Calculated properties

## orthorhombic In$_{4}$PSb$_{3}$ (Pmm2, #25)
GGA-PBEsol results
remark: without LO-TO splitting
highest-frequency Γ mode without LO–TO splitting: 289 cm^-1

## trigonal SSeZr (P3m1, #156), +2.4% strain along [11$\bar{2}$0], no Poisson relaxation
PBE+D3(BJ) results
remark: without LO-TO splitting
highest-frequency Γ mode without LO–TO splitting: 301 cm^-1

## ZrO2 (P42/nmc), +1% uniaxial strain along [110]
GGA-PBEsol results
remark: without LO-TO splitting
highest-frequency Γ mode without LO–TO splitting: 639 cm^-1
experimental value: unstrained ZrO2 (tetragonal, P42/nmc): highest zone-centre phonon = 648 cm⁻¹ (powder, Raman spectroscopy)

## tetragonal Fe$_{5}$MnNi$_{6}$ (P4/mmm, #123)
MEAM (force field) results
remark: without LO-TO splitting
highest-frequency Γ mode without LO–TO splitting: 267 cm^-1

## LiNbO3-type magnesium metasilicate, -0.8% uniaxial strain parallel to [1$\bar{1}$00]
MACE-MPA-0 (machine-learned potential) results
remark: without LO-TO splitting
highest-frequency Γ mode without LO–TO splitting: 827 cm^-1
experimental value: unstrained MgSiO3 (R-3): highest zone-centre phonon = 802 cm⁻¹ (powder, 293 K, Raman spectroscopy)

## hexagonal cobalt(II) selenide (P6$_{3}$/mmc, #194)
GGA-PBEsol results
remark: without LO-TO splitting
highest-frequency Γ mode without LO–TO splitting: 252 cm^-1

## hexagonal N$_{2}$TaZr (P$\bar{6}$, #174)
PET-OMAD-S (machine-learned potential) results
remark: without LO-TO splitting
highest-frequency Γ mode without LO–TO splitting: 713 cm^-1

## Ti2GaSi (P63/mmc)
PET-OMAD-S (machine-learned potential) results
remark: without LO-TO splitting
highest-frequency Γ mode without LO–TO splitting: 444 cm^-1

## tetragonal vanadium(II) fluoride (P4$_{2}$/mnm, #136), +1% isotropic strain within the (001) plane
GGA-PBEsol results
remark: without LO-TO splitting
highest-frequency Γ mode without LO–TO splitting: 458 cm^-1

## tetragonal Br$_{5}$Na$_{2}$Rb$_{3}$ (I4/mmm, #139)
GGA-PBE results
remark: without LO-TO splitting
highest-frequency Γ mode without LO–TO splitting: 146 cm^-1

## monoclinic Cu$_{3}$Ni$_{2}$ (C2/m, #12)
MACE-MPA-0 (machine-learned potential) results
remark: without LO-TO splitting
highest-frequency Γ mode without LO–TO splitting: 240 cm^-1

## Al3SbAs2 (Imm2)
PET-OMat-S (machine-learned potential) results
remark: without LO-TO splitting
highest-frequency Γ mode without LO–TO splitting: 343 cm^-1

## orthorhombic silver sulphate (Fddd, #70)
r²SCAN results
remark: without LO-TO splitting
highest-frequency Γ mode without LO–TO splitting: 1082 cm^-1

## orthorhombic CuO$_{3}$Ta (Cmcm, #63)
MACE-MPA-0 (machine-learned potential) results
remark: doubtful: it relaxed to a cell whose proportions differ from the given one's by over 8%; without LO-TO splitting
highest-frequency Γ mode without LO–TO splitting: 781 cm^-1

## Al$_{2}$SSe, two-dimensional (2D) nanosheet, fixed Ga$_{2}$SeS cell
GGA-PBEsol results
remark: without LO-TO splitting
highest-frequency Γ mode without LO–TO splitting: 469 cm^-1

## tetragonal PTO, +1.6% uniaxial strain parallel to [110]
PET-OMat-S+D3(BJ) (machine-learned potential) results
remark: without LO-TO splitting
highest-frequency Γ mode without LO–TO splitting: 641 cm^-1
experimental value: unstrained PbTiO3 (tetragonal, P4mm): highest zone-centre phonon = 794 cm⁻¹ (single crystal, A1(LO3) mode, Raman)

## molybdenum ditelluride, two-dimensional (2D) nanosheet
LDA results
remark: without LO-TO splitting
highest-frequency Γ mode without LO–TO splitting: 299 cm^-1

## Y3ScAu4 (Im-3m)
GGA-PBE results
remark: without LO-TO splitting
highest-frequency Γ mode without LO–TO splitting: 161 cm^-1

## zinc-blende indium antimonide
PBE+D3 results
remark: without LO-TO splitting
highest-frequency Γ mode without LO–TO splitting: 170 cm^-1
experimental value: highest zone-centre phonon = 179.5 cm⁻¹ (300 K, THz-TDS and far-FTIR reflectivity)

## PbCl2, sheet, +4.5% biaxial strain in its plane
WC results
remark: without LO-TO splitting
highest-frequency Γ mode without LO–TO splitting: 163 cm^-1

## TaNbAl6 (P-6m2)
PET-MAD-S 1.6 (machine-learned potential) results
remark: without LO-TO splitting
highest-frequency Γ mode without LO–TO splitting: 374 cm^-1

## trigonal Ba$_{2}$O$_{9}$SrTi$_{3}$ (P$\bar{3}$m1, #164)
SevenNet-l3i5 (machine-learned potential) results
remark: without LO-TO splitting
highest-frequency Γ mode without LO–TO splitting: 733 cm^-1

## trigonal Mo$_{2}$S$_{2}$SeTe (P3m1, #156)
PBE+D3(BJ) results
remark: without LO-TO splitting
highest-frequency Γ mode without LO–TO splitting: 428 cm^-1

## hexagonal AlC$_{2}$InSn$_{4}$ (P$\bar{6}$m2, #187)
SevenNet-0 (machine-learned potential) results
remark: without LO-TO splitting
highest-frequency Γ mode without LO–TO splitting: 259 cm^-1